r2SCAN+D4 run on InSb finished: V/N = 34.8 Å^3/atom; vs measured: volume 33.98 Å³/atom (diffraction)
PET-OMAD-S (machine-learned potential) run on MgSnS2 in P4/mmm finished: V/N = 20.9 Å^3/atom
Tersoff (force field) run on Si2C in Imm2 finished: V/N = 12.6 Å^3/atom
PBEsol run on ordered Ga0.875Al0.125Sb0.25P0.125As0.625 in Pm finished: V/N = 23.8 Å^3/atom
PBEsol run on PbSi3Sn4 in Cm finished: V/N = 29.4 Å^3/atom
r2SCAN+D3(BJ) run on ThS3 in P21/m finished: V/N = 25.6 Å^3/atom
Stillinger-Weber (force field) run on ordered Hg0.5Zn0.5Te in P-4m2 finished: V/N = 30.9 Å^3/atom
MACE-MPA-0+D3(BJ) (machine-learned potential) run on Se2S in C2 (remark: doubtful: it relaxed to a cell whose proportions differ from the given one's by over 8%) finished: V/N = 27.8 Å^3/atom
r2SCAN run on ordered Zr0.5Ti0.5Li in Imma finished: V/N = 20.3 Å^3/atom
PBEsol run on Ge4BiSb3Te10 in Pm (remark: doubtful: the k-mesh, or the interpolation on it, may be too coarse) finished: V/N = 30.6 Å^3/atom
MACE-MPA-0 (machine-learned potential) run on Mn2NiAg in P4/mmm finished: V/N = 14.6 Å^3/atom
MEAM (force field) run on Fe2CoMn in P4/mmm finished: V/N = 11.8 Å^3/atom
EAM (force field) run on D0a Cu3Al finished: V/N = 12.4 Å^3/atom
AM05 run on Ti4CN3 in Pm-3m finished: V/N = 9.4 Å^3/atom
PBE run on ordered NiGe0.5Si0.5 in Pmn2_1 finished: V/N = 13.0 Å^3/atom
r2SCAN run on L12 MgAg3 finished: V/N = 17.5 Å^3/atom; vs measured: volume 17.34 Å³/atom (diffraction)
PBEsol run on Ti2C in Fd-3m finished: V/N = 13.0 Å^3/atom
CHGNet 0.3.0 (machine-learned potential) run on monoclinic HfO2 finished: V/N = 11.7 Å^3/atom; vs measured: volume 11.53 Å³/atom (diffraction)
WC run on GaAs finished: V/N = 23.0 Å^3/atom; vs measured: volume 22.59 Å³/atom (diffraction)
PBE run on Ni2Pd2Pt2Si3 in Amm2 finished: V/N = 13.8 Å^3/atom
PBE run on ordered Hg0.5Zn0.5S in R3m finished: V/N = 23.4 Å^3/atom
PBE run on HfMoC in P3m1 finished: V/N = 14.2 Å^3/atom
MACE-MPA-0 (machine-learned potential) run on half-Heusler NbRuSb in F-43m finished: V/N = 19.7 Å^3/atom
EAM (force field) run on CoFe in Imma finished: V/N = 11.4 Å^3/atom; vs measured: CoFe (Pm-3m): volume 11.66 Å³/atom (diffraction)